ordered ZnS0.5Se0.5 in P3m1, trigonal, (0001) biaxial strain, ε = +1% | DFT (LDA) (remark: without LO-TO splitting) | top optical phonon 318 cm⁻¹
Al5Ti in P-3m1, trigonal | PET-MAD-S 1.6 (machine-learned potential) | energy of formation -0.1 eV per atom
ordered PbSe0.5Te0.5 in Cm, monoclinic | DFT-PBE | volume 33 Å³ per atom
CuVI2F in P2/m, monoclinic, lattice fixed to that of VCuBr2F | HSEsol | largest spin moment on one atom 2.630 μB
ordered InSe0.5S0.5 in P63mc, hexagonal, under an applied pressure of 4 GPa | PBE+D3(BJ) | volume 25 Å³ per atom
Sc3AlO6 in R3, rhombohedral, +3% strain applied along the [0001] axis | DFT-PBE (remark: doubtful) | hole mass (harmonic mean over directions) 2.106 m_e
B1 YS, under an applied pressure of 2 GPa | DFT-r2SCAN | theoretical band gap 0.0 eV [observed: YS (Fm-3m) at ambient pressure: band gap 0 eV (a metal, no gap)]
SiO2 in P6222, hexagonal, under an applied pressure of 4 GPa | DFT-r2SCAN | volume 13 Å³ per atom [observed: SiO2 (P6222) at ambient pressure: volume 13.23 Å³/atom (diffraction)]
Ge2SeTe in Pmn21 | DFT-r2SCAN (remark: doubtful: it includes the strain energy of another functional's geometry) | energy of formation -0.1 eV per atom
TlRbPb2I6 in P4/mmm | DFT-r2SCAN | theoretical smallest direct gap 1.689 eV
TiMgO3 in P4mm, tetragonal | vdW-DF-C09 (remark: doubtful) | hole mass (harmonic mean over directions) 1.323 m_e
FeNi in P4/nmm, tetragonal, (110) biaxial strain, ε = -1% | DFT-PBE (remark: doubtful) | spin polarisation near the Fermi level -55.02 %
3C-SiC, (111) biaxial strain, ε = -1% | DFT (LDA) | mean electronic relative permittivity 6.927 | long-wavelength refractive index (mean over directions) 2.632 | birefringence (extraordinary less ordinary index) 0.017 [observed: unstrained SiC (3C, F-43m): electronic permittivity 6.52; unstrained SiC (6-layer polytype, P63mc): size of the birefringence 0.043 (at 589 nm, Thibault's sodium-light value); unstrained SiC (β (zincblende), F-43m): refractive index 2.64]
PtMnF4 in I4/mcm, tetragonal | PBE+U | net moment 0.0 μB per atom
CdZn3STe3 in Pmm2 | DFT-PBE | energy of formation -0.5 eV per atom
rock-salt PbTe | SCAN | volume 34 Å³ per atom [observed: volume 33.61 Å³/atom (298 K, diffraction)]